First-principles data

| compound | space group | system | functional | remark | result | observed |
|---|---|---|---|---|---|---|
| TiV₂NbO₈ | C222, No. 21 | - | DFT (PBEsol) | - | ΔHf -2.68 eV/atom | - |
| CuNi7Sn8 | P-3m1 | - | DFT (PBEsol) | - | mean density of states in a window of roughly ±0.4 eV centred on EF 0.471 states/eV per atom; G_Hill 53.66 GPa; Young's modulus E in the Hill approximation 140.7 GPa; elastic modulus C11 173.1 GPa; elastic modulus C12 106.6 GPa; elastic modulus C13 88.36 GPa | - |
| CsLaTa₂O₆ | Fm-3m, No. 225 | - | MACE-MPA-0 (machine-learned potential) | - | volume per atom 13.8 A^3/atom | - |
| C₁₄H₁₄N₄O₄ | P-1, No. 2 | +1.5% isotropic strain within the (100) plane | DD-PBE0 | - | calculated band gap 4.90 eV | - |
| tetragonal spinel ZnV₂O₄ | - | - | AM05 | - | mean density of states in a window of roughly ±0.4 eV centred on EF 0.651 states/eV per atom; largest atomic spin magnetic moment 1.463 Bohr magnetons | ordered moment 0.65 μB (for V, 1.8 K, neutron powder diffraction) |
| SnPb2STe2 | C2/c | - | PET-OMat-S (machine-learned potential) | - | G_Hill 20.72 GPa; Young's modulus E in the Hill approximation 53.59 GPa; highest Γ-point phonon frequency of the simulation cell 165.1 cm^-1; relative energy vs. Imm2 ordering 0.934 meV per atom; ν_VRH 0.293; speed of sound (longitudinal, polycrystalline) 3.150 km/s | - |
| ordered In₀.₄Ga₀.₆P | Cm, No. 8 | - | PBEsol+D3(BJ) | - | calculated band gap 1.07 eV | In0.4Ga0.6P (alloy, F-43m): band gap 1.85 eV (approximate; 30-35 nm film made by In ion implantation of GaP(111) and annealing) |
| bismuth oxide iodide | - | freestanding sheet, +1.5% in-plane biaxial strain | DFT-LDA | - | mh* (harmonic average over directions) 0.490 m_e; strain energy Es 4.309 meV per atom; average in-plane stress (tensile positive) 1.792 N/m | - |
| AgCuPS₄ | I-4, No. 82 | +1.5% isotropic strain within the (001) plane | DFT (PBEsol) | - | volume per atom 21.0 A^3/atom | - |
| IrPt | I4₁/amd, No. 141 | - | DFT (PBEsol) | - | volumetric mass density 22.16 g/cm3; average nearest-neighbor distance ⟨dNN⟩ 2.736 Å; cell length a 3.869 Å; unit-cell parameter c 7.757 Å; ⟨d⟩ from the Pt site to its 12 NNs 2.738 Å | - |
| L10 PtMn | - | - | DFT (PBEsol) | doubtful: the run may have ended in a false, metastable or unconverged electronic or spin state | mean density of states in a window of roughly ±0.4 eV centred on EF 0.631 states/eV per atom | - |
| Co₂PtFe₄ | I4mm, No. 107 | - | DFT (PBEsol) | - | volumetric mass density 10.94 g/cm3; average nearest-neighbor distance ⟨dNN⟩ 2.440 Å; cell length a 2.780 Å; unit-cell parameter c 21.07 Å; ⟨d⟩ from the Fe site to its 12 NNs 2.556 Å | - |